* frohbergite (iron ditelluride), under an applied pressure of 3 GPa: r2SCAN computed smallest direct gap 0.863 eV
* pyrite-type GeN2, under an applied pressure of 15 GPa: DD-r2SCANH computed smallest direct gap 5.354 eV
* B3As2Sb [P-4m2], on the lattice of B3P2Sb: HSE06 computed smallest direct gap 1.153 eV
* RbLiGa2S4 [I-4], +1% biaxial strain in the (100) plane: HSE06 computed smallest direct gap 3.489 eV, energy relative to the unstrained cell 0.805 meV/atom, mean in-plane stress, positive in tension 0.529 GPa
* triclinic BaCu2SiS3Se [P1, triclinic], same cell size and shape as BaCu2GeS3Se: LAK computed smallest direct gap 1.702 eV
* monoclinic BaHfAs2O8 [C2/m, monoclinic], under an applied pressure of 8 GPa: HSEsol computed smallest direct gap 5.886 eV
* tetragonal magnesium sulfide [P4_2/mnm, tetragonal], same cell size and shape as MgSe: GW (G0W0 from r2SCAN) computed smallest direct gap 4.730 eV
* SiC [Imm2], +0.75% biaxial strain in the (010) plane: r2SCAN computed smallest direct gap 2.103 eV; vs observed: unstrained SiC (cubic, F-43m): smallest direct gap 6.0 eV (300 K)
* hexagonal GeSi3 [P-6m2, hexagonal], -3% (0001) biaxial strain, out-of-plane dimension fixed: HSE06 computed smallest direct gap 1.924 eV
* rhombohedral Hg2Be3S4Se [R3m, rhombohedral]: TPSSh computed smallest direct gap 0.169 eV
* trigonal Ga2AsSb [P3m1, trigonal], [11-20] axis strained uniaxially by +2.4%: HISS computed smallest direct gap 0.371 eV, energy relative to the unstrained cell 5.460 meV/atom, uniaxial stress, positive in tension 2.775 GPa; vs observed: unstrained GaAs0.5Sb0.5 (alloy, F-43m): band gap 0.81 eV
* rhombohedral ScLiSSe [R3m, rhombohedral]: HSE06 computed smallest direct gap 3.243 eV
* CuAl2AsS2 [I-4m2], on the lattice of CuAl2AsSe2: DD-r2SCANH computed smallest direct gap 2.037 eV
* Hg3In3As2PSe3 [Cm], +3% biaxial strain in the (010) plane: HISS+SOC computed smallest direct gap 0.346 eV, energy relative to the unstrained cell 22.02 meV/atom, mean in-plane stress, positive in tension 3.871 GPa
* orthorhombic Al4NP3 [Amm2, orthorhombic], biaxially strained by +1.5% in the (001) plane: PBE0 (remark: doubtful) computed smallest direct gap 0.891 eV
* orthorhombic dicopper tin trisulfide [Imm2, orthorhombic], under an applied pressure of 6 GPa: HSE06 (remark: doubtful) computed smallest direct gap 0.746 eV
* rhombohedral Ga5P4Sb [R3m, rhombohedral]: mBEEF computed smallest direct gap 0.230 eV
* orthorhombic Ga2Al3Sb5 [Imm2, orthorhombic]: r2SCAN+rVV10 computed smallest direct gap 1.212 eV
* rhombohedral potassium hexafluoroaurate [R-3, rhombohedral], same cell size and shape as RbAuF6: HSE06 computed smallest direct gap 4.478 eV
* tetragonal Ag2AlBS4 [I-4, tetragonal], biaxially strained by -1.5% in the (001) plane: PBEsol0 computed smallest direct gap 4.036 eV
* rhombohedral Al3B2NP4 [R3m, rhombohedral]: vdW-DF3-opt1 (remark: doubtful: the gap is so narrow that the bands may be crossed or inverted) computed smallest direct gap 0.105 eV
* orthorhombic strontium pyrotantalate [Cmcm, orthorhombic], [100]–[001] shear strain: +2.25%: mBEEF computed smallest direct gap 3.351 eV; vs observed: unstrained Sr2Ta2O7 (Cmcm): band gap 4.6 eV
* monoclinic Mg3Zn2S5 [C2/m, monoclinic]: PBEsol computed smallest direct gap 1.314 eV
* KCd2InSe4 [I-42m]: GW (G0W0 from HSE06) computed smallest direct gap 1.887 eV
* triclinic AgZnVSO3 [P1, triclinic]: HSE06 computed smallest direct gap 3.265 eV
* rhombohedral silicon phosphide [R-3m, rhombohedral]: HSE12s computed smallest direct gap 2.703 eV; vs observed: SiP (Cmc21): band gap 1.71 eV
* Ca4AsSeSCl [I-4m2], +1% uniaxial strain along [100], other dimensions held: HSE06 computed smallest direct gap 2.287 eV
* LaOH [R-3m], on the lattice of AcOH: RS-DDH computed smallest direct gap 5.261 eV
* monoclinic Cs3Rb5S4 [Pm, monoclinic]: HSE06 computed smallest direct gap 2.878 eV
* Ag4S3O3 [P1], +1% biaxial strain in the (100) plane: GW (G0W0 from HSE06) (remark: doubtful) computed smallest direct gap 0.990 eV
* trigonal silver orthophosphate [P-3m1, trigonal], +1% strain along [11-20], no Poisson relaxation: HSE06 computed smallest direct gap 2.397 eV, energy relative to the unstrained cell 0.543 meV/atom, uniaxial stress, positive in tension 1.193 GPa
* Ga2SiTe [I-42d], +2% uniaxial strain along [001]: mTASK computed smallest direct gap 1.973 eV